Computed values

At the HSE06 level, Li4SiGeS6 (No. 1) shows a calculated bandgap energy of 3.8 eV.
According to PBEsol, the Ti-Ag-Au compound Ti3Ag3Au (No. 65) (-1.6% biaxial strain in the (010) plane) has a cell volume per atom of 16 Å³ per atom.
According to HSE06, the cesium thallium aluminum chloride Cs2TlAlCl6 (No. 225) has a cell volume per atom of 32 Å³ per atom.
According to vdW-DF-cx, SnTe3 (P4/nmm) (started as P4/nmm) has a calculated bandgap energy of 0.0 eV.
According to PBEsol+D3(BJ), N (No. 71) has a calculated lowest direct band-gap energy E_dir of 7.308 eV. When N2 (Pa-3) is measured, the optical gap is 8.5 eV (film, 6 K, VUV absorption).
According to PBEsol, ordered AlAs0.375Sb0.625 (No. 160) (at 2 GPa) has a m_h* (harmonic average over directions) of 0.261 m_e.
At the HSE06 level, Zr2Ti2Si3GeTe4 (No. 6) (remark: doubtful: it includes the strain energy of another functional's geometry) shows a formation energy per atom of -0.8 eV atom⁻¹.
According to PBEsol, the Ca-Pd-Cu-Ag compound Ca8Pd6CuAg (No. 42) (-4.5% biaxial strain in the (100) plane) has a cell volume per atom of 22 Å³ per atom.
According to r2SCAN, In2Ga2PAs3 (No. 216) has a unit-cell parameter a of 11.69 angstrom, a density ρ of 5.202 g/cm^3 and an average distance from each atom to its closest neighbor of 2.487 angstrom.
At the PET-MAD-S 1.6 (machine-learned potential) level, the yttrium ruthenium thallium germanide Y3RuTl3Ge2 (No. 189) shows an incompressibility of 76 GPa.
At the HSE06 level, the rubidium potassium copper arsenide Rb3KCu2As2 (No. 6) shows a cell volume per atom of 31 Å³ per atom.
According to PBEsol, ramsdellite TiO2 (Pnma) (+2.4% uniaxial strain along [001]) has a strain energy per atom of 1.421 meV per atom and an applied uniaxial stress (σ > 0 for tension) of 1.704 GPa.
According to PBEsol, the Ni-Co compound Ni2Co7 (No. 71) (+2% biaxial strain in the (100) plane, other dimensions held) has a calculated bandgap energy of 0.0 eV.
At the PET-OMat-S (machine-learned potential) level, half-Heusler ErNiSb shows a polycrystalline P-wave velocity of 4.379 km s⁻¹, a transverse sound velocity v_t of the polycrystalline aggregate of 2.608 km s⁻¹ and a Debye temperature (elastic) of 312.0 K.
According to PBEsol, Ga5N3Sb2 (R3m) has a formation energy per atom of -0.2 eV atom⁻¹.
At the PBEsol level, the strontium palladium arsenide SrPdAs (No. 187) shows a formation energy per atom of -1.0 eV atom⁻¹.